Simulation summary

formula & space group & system & theory & remark & result & measured \\
\hline
monoclinic O4TaY (010) surface & P2/c & d_slab = 5.4 Å & LDA & - & mean nearest-neighbour distance 1.921 Å; film thickness measured between the outermost atomic centers 4.463 Å; closest atom–atom distance 1.817 Å & - \\
NaY2ScS4 & C2/m & (010) surface, 5.8 Å film & r²SCAN & - & work function φ 2.56 eV & - \\
R-Nb2O5 & C2/m & (100) surface, 19.5 Å film & GGA-PBE & - & mean nearest-neighbour distance 1.865 Å; film thickness measured between the outermost atomic centers 17.57 Å; closest atom–atom distance 1.783 Å & - \\
GaVC2 & Cm & - & HSEsol & - & calculated largest energy gap near the Fermi level 0.764 eV; calculated energy gap between occupied and unoccupied states 0.764 eV & - \\
tetragonal MgO4W (110) surface & I41/amd & d_slab = 4.8 Å & LDA & - & ionization energy 7.67 eV & - \\
monoclinic Bi2InSbTe6 & Pm & - & PBE+D3(BJ) & - & volume 32.3 Å³ per atom & - \\
monoclinic CuIn2 (010) surface & C2/m & d_slab = 3.5 Å & GGA-PBEsol & - & surface energy σ 0.74 J m-2 & - \\
monoclinic Al3N6Sc2Y & Cm & neutral Al vacancy defect (v_{Al}) (6-fold site), 24 atoms per supercell, pure elements as reference & PET-OMat-S+D3(BJ) (machine-learned potential) & - & E_f 6.86 eV & - \\
monoclinic AlIn5N2Sb4 & Pm & neutral Cu interstitial (Cu_{i}), 24-atom simulation cell & GGA-PBE & - & electronic density of states near the Fermi level (within about 0.4 eV) 0.219 states/eV per atom & - \\
trigonal AlBP2 (11-20) surface & P3m1 & d_slab = 3.5 Å & GGA-PBEsol & - & ionization energy 5.58 eV & - \\
Ta3MoW2N6 & P3 & - & GGA-PBE & doubtful: the average over energy may be far from the value at the Fermi level itself, and can even change the other way & electronic density of states near the Fermi level (within about 0.4 eV) 0.436 states/eV per atom & - \\
orthorhombic AuPdSn8 (010) surface & C222 & d_slab = 17.4 Å & GGA-PBEsol & - & work function φ 4.06 eV & - \\
cubic Au4Ge3Sc4Sn & P-43m & - & GGA-PBEsol & - & volume 20.4 Å³ per atom & - \\
2H-S2W & - & ultrathin sheet, 3L & HSE06@PBE & - & calculated band gap Eg 1.74 eV & S2W (P63/mmc): band gap 2.38 eV (nanostructure, 1 layer, 300 K, scanning tunnelling spectroscopy) \\
orthorhombic HfSi4Ti & F222 & - & GGA-PBE & - & electronic density of states near the Fermi level (within about 0.4 eV) 0.344 states/eV per atom; mixing energy relative to TiSi2 and HfSi2 in the Fddd structure 25.41 meV per atom & - \\
cubic Cu2O (111) surface & Pn-3m & d_slab = 4.9 Å & LDA+U & - & calculated band gap Eg 1.05 eV & bulk Cu2O (cuprite, Pn-3m): band gap 2.17 eV \\
orthorhombic Cl5Cs2IPbSn & Pmmm & - & GGA-PBEsol & - & directionally averaged hole effective mass (harmonic mean) 0.145 mₑ & - \\
Ga3Al3As3SbP2 & P31m & - & r²SCAN & - & volume 22.8 Å³ per atom & - \\
cubic Laves phase HfZn2 & - & Ta-for-Hf substitution (Ta_{Hf}), 25% Ta doping & r²SCAN & doubtful & electronic density of states near the Fermi level (within about 0.4 eV) 0.774 states/eV per atom & - \\
tetragonal S4V5 (110) surface & I4/m & d_slab = 18.8 Å & r²SCAN & doubtful: it includes the strain energy of another functional's geometry & surface energy σ 0.97 J m-2 & - \\
tetragonal Ge2MoSi2W & P4mm & Mn-for-W substitution (Mn_{W}), 1 in every 4 substituted & MACE-MPA-0 (machine-learned potential) & - & substitutional energy 0.24 eV & - \\
BaCu2As2 & I4/mmm & Ag substituting for Cu, 1 in 10 & GGA-PBEsol & - & electronic density of states near the Fermi level (within about 0.4 eV) 0.416 states/eV per atom & - \\
In2GaAlSbAs3 & Pmm2 & - & PET-OMat-S (machine-learned potential) & - & bulk modulus K 51 GPa & - \\
α-cristobalite O2Si (100) surface & P41212 & d_slab = 7.6 Å & HSE & - & ionization energy 9.37 eV & O2Si (amorphous): ionisation energy 9.4 eV \\